TiPtSi in F-43m, cubic by r2SCAN+rVV10 => formation energy -1.0 eV/atom
Ba3Al2Ge4 in C2/m, monoclinic by DFT-r2SCAN => formation energy -0.6 eV/atom
ordered W0.25Mo0.75S2 in R3m, rhombohedral by HSE06+D3 => formation energy -1.0 eV/atom
ZnBe2S3 in Fdd2, orthorhombic by r2SCAN+rVV10 => formation energy -1.1 eV/atom
Tm5As2S4 in P2/m by DFT-r2SCAN => formation energy -2.2 eV/atom
HfIr in Cmcm, orthorhombic by DFT-r2SCAN => formation energy -1.0 eV/atom; vs observed: HfIr (phase not stated): formation enthalpy = -196.1 kJ/mol (crystal structure not reported)
Li2MgTaNb3O8 in R-3m, rhombohedral by DFT-HSE06 => formation energy -2.5 eV/atom
Fe2CoCuBe4 in P4/mmm, tetragonal by DFT-r2SCAN => formation energy -0.1 eV/atom
NbV4B6 in Cmmm, orthorhombic by DFT-r2SCAN => formation energy -0.9 eV/atom
Mg2Cu3Zn in P6_3/mmc, hexagonal by DFT-PBEsol => formation energy -0.2 eV/atom
Sc6AlB10S2 in P-6m2, hexagonal by DFT-r2SCAN => formation energy -0.9 eV/atom
CoNi2Si6 in C2/c, monoclinic by DFT-PBEsol => formation energy -0.5 eV/atom
antimony(III) oxide fluoride (SbOF) in P4_1, tetragonal by DFT-r2SCAN => formation energy -1.9 eV/atom
Zn3Mn2FeSn6N12 in I-4 by DFT-r2SCAN => formation energy -0.1 eV/atom
CoNi5Si2 in P4/mmm, tetragonal by DFT-r2SCAN => formation energy -0.4 eV/atom
Sr2PtSb2 in Cmc2_1, orthorhombic by DFT-r2SCAN => formation energy -1.1 eV/atom
WAs2Te2 in R3m, rhombohedral by r2SCAN+rVV10 => formation energy 0.0 eV/atom
NiGa in P6/mmm, hexagonal by DFT-PBEsol => formation energy -0.4 eV/atom; vs observed: NiGa (Pm-3m): formation enthalpy = -89.7 kJ/mol (give or take 0.02, by high-temperature direct synthesis calorimetry)
GaTeBr in Cmc2_1, orthorhombic by HSE06+D3 => formation energy -0.7 eV/atom
Li3MgBiSe in R3m by r2SCAN+rVV10 => formation energy -0.9 eV/atom
AlSbO4 in P21/c by DFT-r2SCAN => formation energy -2.3 eV/atom
FeAl3N4 in P6_3mc, hexagonal by DFT-r2SCAN => formation energy -1.2 eV/atom
W2Tc5Ge2 in Cmcm, orthorhombic by DFT-r2SCAN => formation energy 0.0 eV/atom
ZnPt4S5 in I-4m2, tetragonal by DFT-r2SCAN => formation energy -0.6 eV/atom